Simulation summary

AM05 predicts that cubic ordered Si0.125Ge0.875 (space group P-43m) has a Voigt–Reuss–Hill shear modulus of 49.34 GPa, a Young's modulus E in the Hill approximation of 119.6 GPa, a mixing energy relative to Si and Ge in the Fd-3m structure of 9.060 meV per atom, an isotropic Poisson ratio (VRH) of 0.212, an empirically predicted hardness HV of 7.451 GPa and a polycrystalline longitudinal elastic wave velocity vl of 5.254 km s⁻¹.
MS2 gives the orthorhombic TiMo(010) surface (space group Cmmm) (slab thickness = 13.9 Å) an electronic DOS in a window of about ±0.2 eV centered on the Fermi energy of 1.109 states/eV per atom.
PBE+D3(BJ) gives a neutral sulfur vacancy defect (site 2 of 3) in trigonal ordered NbS1.5Se0.5 (space group P3m1) (calculated in a cell of 24 atoms) an average nearest-neighbor outward relaxation at the defect site of 0.173 angstrom and a displacement d_max of the most displaced host atom of 0.316 angstrom.
PBEsol gives S substituting for N in In3NP2 (space group P3m1) (1 in 4) a substitution energy of -2.32 eV.
r2SCAN gives AgAl (space group I41/amd) an electronic DOS in a window of about ±0.2 eV centered on the Fermi energy of 0.337 states/eV per atom and an average Fermi velocity of 10.61 10⁵ m/s.
GW (G0W0 from PBE) gives fluorite CaF2 a theoretical band gap Eg of 10.69 eV. In experiments on CaF2 (Fm-3m), the band gap is 12.2 eV (fluorite, low temperature).
PET-MAD-S 1.6 (machine-learned potential) predicts that hexagonal Ti4InC2Sb (space group P-6m2) has a Voigt–Reuss–Hill shear modulus of 84.94 GPa, a Young's modulus E in the Hill approximation of 208.3 GPa, a C11 of 236.5 GPa, a C12 of 76.54 GPa, a C13 of 62.91 GPa and a C33 of 264.4 GPa.
PBE predicts that the (001) surface of MgPb (space group Pmma) (21.4 Å film) (remark: doubtful: it includes the strain energy of another functional's geometry) has a surface formation energy of 0.36 J/m^2.
RPBE gives BaFe2PAs (space group I4mm) an electronic DOS in a window of about ±0.2 eV centered on the Fermi energy of 0.589 states/eV per atom.
PBE predicts that a (110) film of BN (about 9 Å thick, with Ga for the outermost B) has a theoretical band gap Eg of 0.00 eV.
rigid-ion Morse (force field) gives the alpha-quartz SiO2(0001) surface (slab thickness = 5.5 Å) a surface formation energy of 2.65 J/m^2. As measured, SiO2 (quartz, P3121) has a mean surface energy of 0.78 J/m² (powder).
HSE06@PBE predicts that the trigonal InAl2P2As(11-20) surface (space group P3m1) (slab thickness = 4.0 Å) has an electron affinity (EA) of 3.40 eV.
LDA gives an ultrathin sheet of monoclinic ZrTi2SnTe8 (space group P2/m) (number of layers: 2) a work function of 5.24 eV.
PBEsol predicts that a neutral antimony-on-indium antisite defect in monoclinic ordered In0.5Ga0.5Sb (space group Cm) (calculated in a cell of 36 atoms) has an average nearest-neighbor outward relaxation at the defect site of 0.021 angstrom and a displacement d_max of the most displaced host atom of 0.078 angstrom.
PBEsol gives the tetragonal Ta2NbC3(001) surface (space group I4/mmm) (slab thickness = 20.2 Å) an electronic DOS in a window of about ±0.2 eV centered on the Fermi energy of 0.310 states/eV per atom.
r2SCAN predicts that the (110) surface of chalcopyrite CdSnAs2 (space group I-42d) (6.5 Å film) has a theoretical direct band gap of 0.802 eV. Measurements on bulk CdSnAs2 (I-42d) find a band gap of 0.26 eV.
PBEsol predicts that trigonal MnCoNi (space group P3m1) has a formation energy per atom of 0.04 eV atom⁻¹.
HSE06@PBE predicts that an ultrathin sheet of rhombohedral BiSbSTe2 (space group R3m) (number of layers: 1) (remark: doubtful) has an ionization potential of 5.30 eV.
HSE06@PBE gives defect pyrochlore NaSbO3 a theoretical largest energy gap near the Fermi level of 3.113 eV and a theoretical occupied-unoccupied gap of 3.113 eV. When NaSbO3 (ilmenite, R-3) is measured, the band gap is 3.6 eV.
LDA predicts that a neutral indium-on-phosphorus antisite defect (site 2 of 2) in trigonal In3P2As (space group P3m1) (24 atoms per supercell, pure elements as reference) (remark: doubtful: it includes the strain energy of another functional's geometry) has a defect formation energy of 1.75 eV.
r2SCAN predicts that Y2CO (space group R-3m) has a V/N of 15.3 A^3/atom.
HSE06@PBE gives a sheet of Bi4Sb2Te7S2 an ionization potential of 5.41 eV.
r2SCAN gives the tetragonal NbW4(110) surface (space group I4/mmm) (slab thickness = 4.5 Å) a work function of 4.57 eV.
MACE-MPA-0 (machine-learned potential) gives a neutral W vacancy (site 2 of 2) in WMoN2 (space group P3m1) (32-atom cell, from the pure elements) a defect formation energy of -0.35 eV.
SevenNet-l3i5 (machine-learned potential) gives monoclinic MgCdZn4O6 (space group Cm) a V/N of 13.1 A^3/atom.
HSE06@PBE gives the (100) surface of GaAl4As5 (space group Imm2) (4.1 Å film) a theoretical band gap Eg of 2.57 eV.
HSE06 predicts that the (10-10) surface of Al2InN3 (space group P-3m1) (5.2 Å film) (remark: doubtful: the k-points may have missed a band edge, or a crossing of bands) has a theoretical band gap Eg of 0.25 eV.
r2SCAN predicts that tetragonal K2PdH4 (space group I4/mmm) has a V/N of 18.1 A^3/atom.
r²SCAN+D4 predicts that trigonal ordered Hg0.5Zn0.5Se0.5Te0.5 (space group P3m1) (remark: doubtful: it includes the strain energy of another functional's geometry) has a formation energy per atom of -0.38 eV atom⁻¹.
PBEsol gives the tetragonal SiHfO4(100) surface (space group P4/nbm) (slab thickness = 7.5 Å) a surface formation energy of 0.97 J/m^2.
PET-MAD-S 1.6+D3(BJ) (machine-learned potential) predicts that the (110) surface of ScAlN2 (space group P4/mmm) (8.6 Å film) has a surface formation energy of 1.57 J/m^2.
r2SCAN predicts that orthorhombic Zr3ScB2C4 (space group Amm2) has a formation energy per atom of -0.79 eV atom⁻¹.